Calculated properties

- Cu₂Pt₃Mg₃ (space group #71): DFT (PBEsol) density of states within about 0.2 eV of the Fermi level 0.399 states/eV per atom
- Pb2MgSeTe2 (space group I4/mmm): hybrid DFT (HSE06) (remark: doubtful: it includes the strain energy of another functional's geometry) formation energy -0.64 eV/atom
- Ga₄NAs₃ (space group #8), P = 10 GPa: DFT (PBEsol) volume 17.6 Å³/atom
- AGS (space group #156): r2SCAN+rVV10 formation energy -0.56 eV/atom; vs expt.: AgGaS2 (I-42d): formation enthalpy = -302.8 kJ/mol (298 K, EMF)
- Au2TeBr6 (space group R-3): MACE-MPA-0+D3(BJ) (machine-learned potential) elastic constant C44 6.14 GPa, Poisson's ratio (Hill average) 0.397
- BiGa₃Te₂ (space group #139): MACE-MPA-0 (machine-learned potential) (remark: without LO-TO splitting) highest zone-center phonon frequency 126 cm-1
- AlZn₂Cu₅ (space group #139): r2SCAN+SOC formation energy -0.15 eV/atom
- MgCo2AsP (space group Cm): PET-OMat-S (machine-learned potential) transverse speed of sound in a polycrystal 2.655 km/s, elastic Debye temperature 367.1 K
- Ga₃AgAs₂Te₂ (space group #115): DFT (PBEsol) formation energy -0.24 eV/atom
- CaBAsO₅ (space group #152): mTASK mean electron effective mass 0.70 m_e
- SnTiBa₂O₆ (space group #123), under +5.4% shear between [001] and [110]: WC (remark: doubtful) hole mass (harmonic mean over directions) 1.096 m_e
- Tl₂Ta₃S₆ (space group #155): PET-MAD-S 1.6 (machine-learned potential) shear modulus (Hill average) 29.90 GPa, Young's modulus (Hill average) 76.28 GPa, elastic constant C11 139.7 GPa, elastic constant C12 36.55 GPa, elastic constant C13 23.50 GPa, elastic constant C33 82.78 GPa
- CdGa4Sb4S (space group R3m), +2.4% uniaxial strain along [11-20]: DFT (PBEsol) volume 28.2 Å³/atom
- InAgSTe (space group #160): DFT (PBEsol) theoretical band gap 0.00 eV
- SnSr₂Ba₂S₅ (space group #1), P1 ordering, 44% unlike pairs: DFT (PBEsol) (remark: doubtful: the cells may differ in a second way, such as a distortion that only some of them made, so their differences needn't come from the stated change) energy relative to the Cm order -10.38 meV/atom
- C₄H₁₅B₁₁Br₆Pb (space group #2): r2SCAN+D3(BJ) theoretical band gap 4.10 eV
- OsBe₄Ge (space group #216): DFT (PBEsol) lowest optical phonon at the zone centre (negative if imaginary) 174.7 cm⁻¹
- NiCu₃Pd₄Mn (space group #42): hybrid DFT (HSE06) net magnetic moment 0.63 μB/atom
- AlCuF₆ (space group #148): PBEsol+DMFT theoretical band gap 5.04 eV
- Al₅NiRu₄ (space group #12): DFT (PBEsol) elastic Debye temperature 545.7 K
- CuIn₄O₇ (space group #12), P = 8 GPa: PET-OMat-S (machine-learned potential) volume 11.8 Å³/atom
- Bi₂O₅ (space group #15), lattice parameters set to Sb₂O₅ values: DFT (r2SCAN) mean distance to the nearest neighbour 2.017 Å, mean distance from the Bi site to its 6 nearest neighbours 2.055 Å
- V₂WO₆ (space group #136): DFT (PBEsol) volume 10.2 Å³/atom; vs expt.: volume = 10.54 Å³/atom (diffraction)
- La₂S₂Te (space group #139): DFT (PBEsol) onset of strong absorption (10 per μm) 1.913 eV, reflectance at 589 nm 33.27 %, refractive index at 589 nm 3.643, extinction coefficient at 589 nm 0.531, refractive index at 193 nm 1.762, extinction coefficient at 193 nm 1.953